Computed values

Calculations on the (001) facet of ZrB12 (Fm-3m, no. 225) (11.1-Å-thick slab) with DFT-PBEsol yield a calculated bandgap of 0.00 eV. In the lab, bulk ZrB12 (Fm-3m) shows a band gap of 0 eV (a metal, no gap).